{"formula": "(111) L12 VIr3 surface", "case": "d_slab = 4.4 Å", "xc": "DFT-PBEsol", "surface energy [J/m2]": 2.77}
{"formula": "TiAu2", "sg": "I4/mmm", "case": "Zr substituting for Ti, under -0.8% of biaxial strain in the (001) plane, 20% Zr", "xc": "RPBE", "density of states within about 0.4 eV of the Fermi level [states/eV per atom]": 0.569, "spin polarisation near the Fermi level [%]": 31.42, "net spin moment of the cell [μB]": 2.18, "largest spin moment on one atom [μB]": 0.414}
{"formula": "SnMgTiTe4", "case": "two-dimensional structure", "xc": "DFT-PBE", "remark": "doubtful", "work function [eV]": 4.83}
{"formula": "hexagonal InMnO3", "sg": "P63/mmc, No. 194", "xc": "DFT-PBEsol", "remark": "not the ground state", "density of states within about 0.4 eV of the Fermi level [states/eV per atom]": 0.171, "spin polarisation near the Fermi level [%]": -4.66, "largest spin moment on one atom [μB]": 2.945, "experimental value": "InMnO3 (hexagonal manganite, P63cm): ordered moment 3.25 μB (for Mn, 1.5 K, neutron powder diffraction)"}
{"formula": "rhombohedral In2TeP", "sg": "R-3m, No. 166", "case": "Cl substituting for P, 1/7 substitution", "xc": "DFT-PBE", "substitution energy [eV]": -1.18}
{"formula": "monoclinic In3Ga3SbAs5", "sg": "Cm, No. 8", "xc": "optB88-vdW", "calculated band gap [eV]": 0.00}
{"formula": "ordered Sb2Se1.5Te1.5", "case": "S substituting for Te (site 3 of 3) in a sheet, 1/6 substitution", "xc": "HSE06@PBE", "remark": "doubtful", "electron affinity [eV]": 4.50}
{"formula": "rock-salt ZrC", "sg": "Fm-3m", "xc": "WC", "density of states within about 0.2 eV of the Fermi level [states/eV per atom]": 0.156, "mean Fermi velocity [10⁵ m/s]": 5.582}
{"formula": "Bi4O4Cl3Br", "sg": "Amm2", "case": "sheet, 1 layer", "xc": "PBE+D3", "ionization energy [eV]": 7.37}
{"formula": "hexagonal ordered Si0.5Ge0.5", "sg": "P63mc, No. 186", "case": "neutral Si vacancy (site 1 of 2), 32-site supercell", "xc": "DFT-PBEsol", "mean outward shift of the defect site's first shell of neighbours [Å]": -0.543, "largest shift of a host atom [Å]": 1.986}
{"formula": "CoAl6", "sg": "C2/m", "case": "(001) surface, 6.3 Å film", "xc": "DFT-PBEsol", "work function [eV]": 4.10}
{"formula": "(110) B2 RbI surface", "case": "d_slab = 12.3 Å", "xc": "PBEsol+D3", "ionization energy [eV]": 4.76, "experimental value": "RbI (Fm-3m): ionisation energy 7.12 eV (photoelectric threshold)"}